DFT results

| crystal | space group | system | theory | remark | result | observed |
|---|---|---|---|---|---|---|
| MnVSe3 | Pm | - | r2SCAN+rVV10 | doubtful: the average over energy may be far from the value at the Fermi level itself, and can even change the other way | density of states within about 0.4 eV of the Fermi energy 0.493 states/eV per atom | - |
| MgV2O4 | No. 141 | - | PBEsol | - | density of states within about 0.4 eV of the Fermi energy 0.649 states/eV per atom; largest on-site spin moment 1.361 Bohr magnetons | ordered moment 0.7 μB (for V, neutron diffraction) |
| Nb2WMoSe8 | No. 156 | neutral Va(Se) center (site 4 of 8), 36-atom host supercell | rVV10 | - | density of states within about 0.4 eV of the Fermi energy 0.452 states/eV per atom | - |
| Nb4AlB | No. 124 | - | r2SCAN+rVV10 | - | density of states within about 0.4 eV of the Fermi energy 0.534 states/eV per atom | - |